Computed values

1. orthorhombic silicon diphosphide [No. 55]: r²SCAN+rVV10 percent change of axes for 1 percent of volume (a) 0.50, percent change of axes for 1 percent of volume (b) 0.46, percent change of axes for 1 percent of volume (c) 0.04
2. fischesserite Ag3AuSe2: r2SCAN meta-GGA volume 21.1 Å³ per atom [observed: volume = 20.62 Å³/atom (diffraction)]
3. CuO6PdTe [No. 15]: r2SCAN meta-GGA rms displacement at 298 K (Cu, a) 0.095 Å, rms displacement at 298 K (Cu, b) 0.069 Å, rms displacement at 298 K (Cu, c) 0.089 Å, rms displacement at 298 K (Pd, a) 0.055 Å, rms displacement at 298 K (Pd, b) 0.055 Å, rms displacement at 298 K (Pd, c) 0.067 Å
4. CuHg2GaS4 [I-4], holes: r²SCAN with spin–orbit coupling (remark: The undoped crystal's own electrons and holes change the coefficient by 10 μV/K or more up to 10¹⁸ per cm³ at 300 K, up to 10²⁰ at 600 K and up to 10²⁰ at 900 K, and the second set's often at heavier doping and lower temperature too. Those values, of which some even have their sign reversed, hang on the gap, and on giving electrons and holes the same relaxation time. r2SCAN usually makes a gap too narrow. HSE06 gives these bands a gap of 0.97 eV) Seebeck coefficient at 300 K (doping 1e+18 per cm³) 242 μV/K, Seebeck coefficient at 300 K (doping 1e+19 per cm³) 391 μV/K, Seebeck coefficient at 300 K (doping 1e+20 per cm³) 220 μV/K, Seebeck coefficient at 300 K (doping 1e+21 per cm³) 80 μV/K